DFT results

hafnium chromium silicide HfCrSi (Pnma, No. 62), no spin by r²SCAN -> volume per atom 15 Å3/atom
niobium vanadium oxide NbV3O8 (Cm, No. 8) by HSE -> volume per atom 12 Å3/atom
vanadium sulfide V5S8 (C2/m, No. 12) by r²SCAN -> volume per atom 17 Å3/atom
γ-Mg2GeO4 by r²SCAN -> volume per atom 10 Å3/atom [experiment: volume = 10.01 Å³/atom (diffraction)]
theophrastite (Ni(OH)2) by r2SCAN+U+rVV10 -> volume per atom 8 Å3/atom [experiment: volume = 7.80 Å³/atom (293 K, diffraction)]
yttrium aluminum selenide YAlSe3 (Pm, No. 6) by r2SCAN+rVV10 -> volume per atom 28 Å3/atom
copper palladium sulfide CuPdS2 (Pmna, No. 53) by r²SCAN -> volume per atom 18 Å3/atom
Nd2S3 (Pnma) by HSE06+D3 -> volume per atom 23 Å3/atom
BeCdGe2As4 (I-4, No. 82) by r2SCANh -> volume per atom 22 Å3/atom
chromium selenide CrSe2 (P-3m1, No. 164) by r²SCAN -> volume per atom 21 Å3/atom
barium strontium oxide BaSr2O3 (Immm, No. 71) by r²SCAN -> volume per atom 19 Å3/atom
Fe5GeB2 (I4/mcm, No. 140) by r²SCAN -> volume per atom 10 Å3/atom
K2Ca4Si8O21 (P-1, No. 2) by r²SCAN -> volume per atom 14 Å3/atom [experiment: volume = 13.75 Å³/atom (298 K, diffraction)]
wurtzite-derived Zn2PN3 by r²SCAN -> volume per atom 10 Å3/atom
cesium barium oxide Cs2Ba2O3 (P21/c, No. 14) by r²SCAN -> volume per atom 28 Å3/atom
SiPN3 (Pmn21, No. 31) by r2SCAN+rVV10 -> volume per atom 11 Å3/atom
Li4P2O7 (P-1, No. 2) by HSE -> volume per atom 11 Å3/atom [experiment: Li4P2O7 (P21/c): volume = 10.96 Å³/atom (diffraction)]
Ti3Al5 (Pmmm) by r²SCAN -> volume per atom 16 Å3/atom
TiCoPt2 intermetallic (P4/mmm, No. 123) by r²SCAN -> volume per atom 14 Å3/atom
Hf5Si3 (P63/mcm) by r²SCAN -> volume per atom 18 Å3/atom
Sc3Ir2In3 intermetallic (P-62m, No. 189) by r²SCAN -> volume per atom 20 Å3/atom
silver platinum selenide AgPt2Se3 (P-3m1, No. 164) by HSE -> volume per atom 21 Å3/atom
In6ReO12 (R-3) by r²SCAN -> volume per atom 12 Å3/atom
Ti3Bi intermetallic (Cmcm, No. 63) by r²SCAN -> volume per atom 19 Å3/atom